{"compound": "B₅SbAs₄", "space_group": "R3m, rhombohedral", "method": "DFT-r2SCAN", "atomic volume [Å³/atom]": 14.6}
{"compound": "CaTi2In4", "space_group": "I4/mmm", "method": "DFT-r2SCAN", "atomic volume [Å³/atom]": 22.1}
{"compound": "Hg4SeSTe2", "space_group": "C2", "method": "DFT (LDA)", "atomic volume [Å³/atom]": 29.9}
{"compound": "Au₃Sb₂", "space_group": "R3̄m, rhombohedral", "method": "SevenNet-0 (machine-learned potential)", "remark": "doubtful: it relaxed to a cell whose proportions differ from the given one's by over 8%", "atomic volume [Å³/atom]": 23.0}
{"compound": "NiPdPt₂Bi₄", "space_group": "P2/m, monoclinic", "method": "PET-OMat-S (machine-learned potential)", "atomic volume [Å³/atom]": 22.6}
{"compound": "Ti₃Fe₅RuSi₃", "space_group": "Imm2, orthorhombic", "method": "PET-OMat-S+D3(BJ) (machine-learned potential)", "atomic volume [Å³/atom]": 11.5}
{"compound": "Zr2FePtSb2", "space_group": "I-42d", "method": "DFT-HSE06", "atomic volume [Å³/atom]": 19.8}
{"compound": "ordered InP₀.₅As₀.₅", "space_group": "Pmn2₁, orthorhombic", "method": "DFT-r2SCAN", "atomic volume [Å³/atom]": 27.1}
{"compound": "ZnCd₃Ge₄N₈", "space_group": "P1, triclinic", "method": "DFT-PBEsol", "atomic volume [Å³/atom]": 12.6}
{"compound": "rock salt plutonium monotelluride", "lab value": "volume 29.55 Å³/atom (diffraction)", "method": "MACE-MPA-0 (machine-learned potential)", "atomic volume [Å³/atom]": 31.2}
{"compound": "ordered In₀.₈Al₀.₂As", "space_group": "I4̄, tetragonal", "method": "r2SCAN+rVV10", "atomic volume [Å³/atom]": 26.9}
{"compound": "KNaLaNbO₅", "space_group": "P4/nmm, tetragonal", "lab value": "volume 15.55 Å³/atom (diffraction)", "method": "DFT-HSE06", "atomic volume [Å³/atom]": 15.5}
{"compound": "BeZnSn₂As₄", "space_group": "I4̄2m, tetragonal", "method": "DFT-PBEsol", "atomic volume [Å³/atom]": 23.5}
{"compound": "SnSbSe₃", "space_group": "R3̄, rhombohedral", "method": "PET-OMAD-S+D3(BJ) (machine-learned potential)", "atomic volume [Å³/atom]": 25.5}
{"compound": "Ta₈B₃P", "space_group": "P422, tetragonal", "method": "PET-MAD-S 1.6 (machine-learned potential)", "atomic volume [Å³/atom]": 14.0}
{"compound": "Pd3AuSn2Sb6", "space_group": "R-3", "method": "PET-OMAD-S (machine-learned potential)", "atomic volume [Å³/atom]": 23.1}